DFT results

Task: estimate the PET-OMAD-S (machine-learned potential) result for Pt2Cd3Ga in Pn-3m.
Answer: volume per atom 20 Å^3/atom

Task: estimate the PET-OMat-S (machine-learned potential) result for Ni3PtGeSi3 in Pm.
Answer: volume per atom 13 Å^3/atom

Q: What does PET-OMat-S (machine-learned potential) give for tetragonal Pd4Se in P-42_1c?
A: The volume per atom is 16 Å^3/atom.

Q: What does MACE-MPA-0 (machine-learned potential) give for rhombohedral NbTaLiNaO6 in R3?
A: The volume per atom is 12 Å^3/atom.

Task: estimate the LDA result for monoclinic ZrTe2 in C2/m.
Answer: volume per atom 29 Å^3/atom

Q: What does MACE-MPA-0 (machine-learned potential) give for TaNbO5 in P21/m?
A: The volume per atom is 14 Å^3/atom.

Q: What does PET-OMAD-S+D3(BJ) (machine-learned potential) give for rhombohedral In2O3?
A: The volume per atom is 13 Å^3/atom.
Measurements on In2O3 (R-3c) find a volume of 12.61 Å³/atom (diffraction).

Q: What does PBE give for In2GaP2Sb in P3m1?
A: The volume per atom is 28 Å^3/atom.

Q: What does PBEsol give for monoclinic CdZnMg4O6 in C2/m?
A: The volume per atom is 10 Å^3/atom.

Task: estimate the r²SCAN result for hexagonal Pd2Ge in P-62m.
Answer: volume per atom 15 Å^3/atom

Q: What does r²SCAN give for alpha-CdSO4 in Pmn21?
A: The volume per atom is 12 Å^3/atom.
Experimentally, it has a volume of 12.12 Å³/atom (diffraction).

Task: estimate the PET-MAD-S 1.6 (machine-learned potential) result for cubic ordered Sc0.75In0.25N in P-43m.
Answer: volume per atom 15 Å^3/atom

Task: estimate the optB88-vdW result for orthorhombic PbZrPBr in Pmn2_1.
Answer: volume per atom 27 Å^3/atom

Task: estimate the r²SCAN result for Li in Fm-3m.
Answer: volume per atom 21 Å^3/atom
When it is measured, the volume is 21.35 Å³/atom (diffraction).

Q: What does PET-MAD-S 1.6 (machine-learned potential) give for orthorhombic ordered Ga0.5Al0.5 in Cmmm?
A: The volume per atom is 16 Å^3/atom.

Task: estimate the PET-MAD-S 1.6 (machine-learned potential) result for AuCuSn8 in C222.
Answer: volume per atom 25 Å^3/atom

Q: What does r²SCAN give for monoclinic MoNbTa4C6 in Cm?
A: The volume per atom is 11 Å^3/atom.

Task: estimate the PBEsol result for monoclinic TiHfZn2Cu4Se8 in C2.
Answer: volume per atom 22 Å^3/atom

Task: estimate the PET-OMat-S+D3(BJ) (machine-learned potential) result for BiSb3Se2Te4 in Cm.
Answer: volume per atom 30 Å^3/atom

Task: estimate the r²SCAN result for monoclinic Sn2Co3Mo3Si2 in Pm.
Answer: volume per atom 15 Å^3/atom

Task: estimate the rigid-ion Morse (force field) result for tetragonal TiO2 in I-42d.
Answer: volume per atom 23 Å^3/atom
Experiment gives TiO2 (P42/mnm) a volume of 10.39 Å³/atom (diffraction).

Q: What does PET-MAD-S 1.6 (machine-learned potential) give for monoclinic AlIn5N4AsP in Cm?
A: The volume per atom is 18 Å^3/atom.

Q: What does PET-OMat-S (machine-learned potential) give for rock-salt PbSe in Fm-3m?
A: The volume per atom is 30 Å^3/atom.
In the lab, it shows a volume of 28.71 Å³/atom (diffraction).

Q: What does PBE give for monoclinic In2YGdO6 in Cm?
A: The volume per atom is 15 Å^3/atom.